Li7SbO6 (R3): theory against experiment

Lattice constant a: calculated: DFT-r2SCAN 5.528 Å; DFT-PBEsol 5.561 Å; DFT-PBE 5.603 Å | expt.: 5.393 Å (diffraction)
Lattice constant c: calculated: DFT-PBEsol 14.52 Å; DFT-r2SCAN 14.49 Å; DFT-PBE 14.71 Å | expt.: 15.084 Å (diffraction)
Volume: calculated: RPBE 10.21 Å³/atom; DFT-PBEsol 9.26 Å³/atom; DFT-r2SCAN 9.17 Å³/atom; PET-OMAD-S (machine-learned potential) 9.253 Å³/atom; DFT-PBE 9.52 Å³/atom; r2SCAN+SOC 9.169 Å³/atom; r2SCANh 9.08 Å³/atom; PET-OMAD-S+D3(BJ) (machine-learned potential) 8.899 Å³/atom; MACE-MPA-0 (machine-learned potential) 9.614 Å³/atom; PET-OMat-S+D3(BJ) (machine-learned potential) 9.081 Å³/atom; PET-OMat-S (machine-learned potential) 9.508 Å³/atom | expt.: 9.05 Å³/atom (diffraction)